Computed values

optPBE-vdW run on InGaZnO4 (R3m) finished: computed largest eigenvalue gap in the neighborhood of the Fermi level = 1.124 eV, computed E_LUMO − E_HOMO = 1.124 eV [experimental value: InGaZnO4 (R-3m): band gap 3.27 eV (powder, optical gap)]
HSE06 run on barium titanium oxide BaTiO3 (C2221, No. 20), Rb at the Ba position (site 2 of 2), 1 in every 6 substituted (remark: doubtful) finished: computed largest eigenvalue gap in the neighborhood of the Fermi level = 1.923 eV [experimental value: BaTiO3 (P4mm): band gap 3.3 eV (n-type)]
HSE06 run on potassium palladium oxide K2PdO2 (Cmc21, No. 36) finished: computed largest eigenvalue gap in the neighborhood of the Fermi level = 3.292 eV, computed E_LUMO − E_HOMO = 3.292 eV
HSE06 run on ordered ZnSiAs1.5Sb0.5 (C2, No. 5), Ge at the Sb position, 1 in every 4 substituted finished: computed largest eigenvalue gap in the neighborhood of the Fermi level = 1.250 eV, computed E_LUMO − E_HOMO = 0.000 eV
HSE06 run on HCrO2 (Cc, No. 9), neutral O self-interstitial, periodic cell with 32 atoms finished: computed largest eigenvalue gap in the neighborhood of the Fermi level = 4.048 eV, computed E_LUMO − E_HOMO = 4.048 eV, net spin magnetisation per cell = 0.000 Bohr magnetons, largest local magnetic moment (spin contribution) = 2.600 Bohr magnetons [experimental value: HCrO2 (phase not stated): optical gap 3.0 eV (n-type inner layer of passive film on Cr, pH 8.5 buffer, photocurrent spectroscopy)]
PBEsol run on In3Al3NP5 (P3m1), Hg substituting for In (next to 3 N and 1 P), 11.1% Hg finished: computed largest eigenvalue gap in the neighborhood of the Fermi level = 0.236 eV, computed E_LUMO − E_HOMO = 0.000 eV
PBEsol run on Zr2Gd2O7 pyrochlore, P at the O position (next to 4 Gd), 1 in every 28 substituted finished: computed largest eigenvalue gap in the neighborhood of the Fermi level = 1.767 eV, computed E_LUMO − E_HOMO = 0.445 eV
HSE06 run on stannite CdCu2SiTe4 (I-42m, No. 121), Ge at the Cu position, 1 in every 8 substituted finished: computed largest eigenvalue gap in the neighborhood of the Fermi level = 0.683 eV, computed E_LUMO − E_HOMO = 0.000 eV
HSE06 run on silver tin telluride Ag2SnTe3 (Cc, No. 9), neutral Ag vacancy (site 1 of 2), periodic cell with 36 atoms finished: computed largest eigenvalue gap in the neighborhood of the Fermi level = 0.360 eV [experimental value: undoped Ag2SnTe3 (phase not stated): band gap 0.08 eV (electrical)]
HSE06+D3(BJ) run on orthorhombic SiSe2 finished: computed largest eigenvalue gap in the neighborhood of the Fermi level = 2.453 eV, computed E_LUMO − E_HOMO = 2.453 eV [experimental value: SiSe2 (phase not stated): band gap 2.4 eV]
evGW0@r²SCAN run on wurtzite InP (P63mc) finished: computed largest eigenvalue gap in the neighborhood of the Fermi level = 1.317 eV, computed E_LUMO − E_HOMO = 1.317 eV [experimental value: InP (P63mc): band gap 1.42 eV (nanostructure, 300 K, photoluminescence)]
HSE06 run on potassium indium phosphide K3InP2 (C2/c, No. 15) finished: computed largest eigenvalue gap in the neighborhood of the Fermi level = 1.505 eV, computed E_LUMO − E_HOMO = 1.505 eV